With PET-OMAD-S (machine-learned potential), we obtain for TiGe3 (I4/mmm, No. 139) an average volume per atom of 16.4 Å3/atom.
With DFT-PBEsol, we obtain for BaEu3Zn2 (P4mm, No. 99) a compression modulus of 22 GPa.
Calculations on CrMnCoSi (F-43m, No. 216) with DFT-PBEsol (remark: doubtful) yield a Debye temperature (elastic) of 564.9 K.
Calculations on Mg3BN3 (P4/mmm, No. 123) ([110], [001] shear strain component = +3.6%) with DFT-PBEsol yield an energy relative to the unstrained structure of 0.942 meV/atom and a shear component of the stress tensor of 0.822 GPa.
With DFT (LDA), we obtain for MgYNiCu (F-43m, No. 216) (in the unit cell of MgScNiCu) a DOS near E_F (about ±0.2 eV) of 0.549 states/eV per atom, an average v_F of 5.756 10⁵ m/s and a largest local magnetic moment (spin contribution) of 0.000 μB.
Calculations on TiTaGaAl (Pmmm, No. 47) with HISS yield a DOS near E_F (about ±0.2 eV) of 0.364 states/eV per atom, an average v_F of 7.236 10⁵ m/s, a polycrystalline shear modulus in the Voigt-Reuss-Hill approximation of 91.18 GPa, a Hill-averaged Young's modulus of 228.7 GPa, a VRH Poisson's ratio of 0.254 and a longitudinal wave speed c_L in a polycrystal of 5.695 km s⁻¹.
Calculations on HfZr3I8 (R3m, No. 160) with HSE06+D3 (remark: without LO-TO splitting) yield a highest optical phonon frequency at Γ of 236 cm⁻¹.
Calculations on Pb4SSe3 (R-3m, No. 166) with PET-MAD-S 1.6 (machine-learned potential) yield a formation energy of -0.69 eV/atom.
Calculations on NiZnSi (P42/mmc, No. 131) with hybrid DFT (HSE06) (remark: without LO-TO splitting) yield a highest optical phonon frequency at Γ of 327 cm⁻¹.
Calculations on Rb2KNbO4 (I-42m) with SevenNet-l3i5+D3(BJ) (machine-learned potential) (remark: without LO-TO splitting) yield a highest optical phonon frequency at Γ of 792 cm⁻¹.
With DFT (LDA), we obtain for Ag3Tl3Te4Se2 (C2/m, No. 12) (remark: doubtful: it includes the strain energy of another functional's geometry) a formation energy of -0.07 eV/atom.
With PET-OMat-S (machine-learned potential), we obtain for Y3InN (Pm-3m, No. 221) a polycrystalline shear modulus in the Voigt-Reuss-Hill approximation of 65.94 GPa, a Hill-averaged Young's modulus of 157.4 GPa, an elastic stiffness constant C11 of 174.3 GPa, an elastic stiffness constant C12 of 41.42 GPa, an elastic stiffness constant C44 of 65.63 GPa and a VRH Poisson's ratio of 0.194.
With r2SCAN+rVV10, we obtain for SnMoS2Se2 (P-6m2, No. 187) (in the unit cell of TiMoS2Se2) a mean NN distance of 2.526 angstrom and a mean distance between the tin site and the 6 closest atoms of 2.522 angstrom.
Calculations on TiPt2S3Se3 (P3m1, No. 156) with TM (remark: doubtful: it includes the strain energy of another functional's geometry) yield a formation energy of -0.67 eV/atom.
With WC, we obtain for Ta2V3Ge (R-3m, No. 166) a formation energy of -0.26 eV/atom.
With DFT (LDA), we obtain for CuAgCdGeS3Se (P1) an average volume per atom of 20.8 Å3/atom.
Calculations on AlB4N5 (I-4) (at 2 GPa) with DFT-PBEsol (remark: without LO-TO splitting) yield a highest optical phonon frequency at Γ of 1040 cm⁻¹.
Calculations on BaLaCuS3 (Cmcm, No. 63) with DFT (LDA) yield a computed band gap of 1.31 eV.
Calculations on Ta3Mo2Rh (P4/mmm) with SG4 (remark: doubtful: it includes the strain energy of another functional's geometry) yield a formation energy of -0.28 eV/atom.
With DFT-PBEsol, we obtain for Cs2AgBiBr6 (Fm-3m) (at 2 GPa) a lowest zone-center optical phonon frequency (negative if imaginary) of -25.62 cm⁻¹.
With RS-DDH, we obtain for CsRbBi2S4 (C2, No. 5) ([100], [010] shear strain component = +2.4%) a computed minimum direct band gap of 3.312 eV.
With optB86b-vdW, we obtain for Cu2MnSnS4 (I-4) (on the lattice of Cu2MgSnS4) a total magnetic moment per atom of 0.62 μB/atom. When unstrained Cu2MnSnS4 (I-42m) is measured, the saturation moment per atom is 0.5875 μB (in a saturating field, 1.4 K, vibrating-sample magnetometry).
With r2SCAN+rVV10, we obtain for ZrMoSe2Te2 (P2/m, No. 10) a DOS near E_F (about ±0.2 eV) of 0.540 states/eV per atom, an electron spin polarization in an energy window around E_F of 35.33 % and a largest local magnetic moment (spin contribution) of 1.276 μB.
Calculations on KCd2AlS4 (I-42m) with AM05 yield a computed minimum direct band gap of 1.550 eV.